Calculations on rhombohedral ordered K$_{0.5}$Na$_{0.5}$NO$_{3}$ in R3 (treated as non-magnetic) with r²SCANh yield a theoretical minimum vertical gap between the valence and conduction bands of 4.62 eV and a mass per unit volume of 2.21 g/cm^3.
Calculations on monoclinic LiV$_{2}$O$_{5}$ in P2$_{1}$/m with r²SCAN+U yield a theoretical minimum vertical gap between the valence and conduction bands of 1.10 eV.
With HSE, we obtain for Rh2TeBr5 in P-1 a theoretical minimum vertical gap between the valence and conduction bands of 1.94 eV.
With HSE, we obtain for orthorhombic KCuHfSe$_{3}$ in Cmcm a theoretical minimum vertical gap between the valence and conduction bands of 1.18 eV and a mass per unit volume of 5.87 g/cm^3. Experiment gives KCuHfSe3 (P21/m) a band gap of 1.3 eV (powder, diffuse reflectance).